* Ge2SeS in Pmc21: r²SCAN+D4 cell volume per atom 22.6 Å³ per atom
* CaAlGeH in P4/nmm: DFT (r2SCAN) cell volume per atom 17.3 Å³ per atom
* Pt3Al in Pm-3m: DFT (r2SCAN) cell volume per atom 14.7 Å³ per atom
* Ca10Bi4O3 in I4/mmm: r²SCAN+rVV10 cell volume per atom 24.1 Å³ per atom
* Mn4Ir7Ge6 in Im-3m: DFT (r2SCAN) cell volume per atom 15.3 Å³ per atom
* Ni2Se in Cmcm: DFT (r2SCAN) cell volume per atom 16.0 Å³ per atom
* Zr3PbO in Cmcm: DFT (r2SCAN) cell volume per atom 18.7 Å³ per atom
* MnCoAl2 in P4/mmm: DFT (r2SCAN) cell volume per atom 12.4 Å³ per atom
* Ca2PN3 in Cmce: r²SCAN+U+rVV10 cell volume per atom 12.4 Å³ per atom
* CuScS2 in R-3m: hybrid DFT (HSE06) cell volume per atom 22.0 Å³ per atom [lab value: CuScS2 (P3m1): volume = 18.40 Å³/atom (diffraction)]
* Li2Zn3F8 in P4332: DFT (r2SCAN) cell volume per atom 11.4 Å³ per atom
* Co3NiSi8 in Pm-3m: DFT (r2SCAN) cell volume per atom 12.6 Å³ per atom
* cubic ZnS: DFT (r2SCAN) cell volume per atom 19.6 Å³ per atom [lab value: volume = 20.51 Å³/atom (diffraction)]
* Ruddlesden-Popper Ca3Ti2O7: r²SCANh cell volume per atom 11.8 Å³ per atom
* C49 HfSi2: DFT (r2SCAN) cell volume per atom 16.2 Å³ per atom [lab value: volume = 16.23 Å³/atom (diffraction)]
* Fe5Co in Cmmm: DFT (r2SCAN) cell volume per atom 11.6 Å³ per atom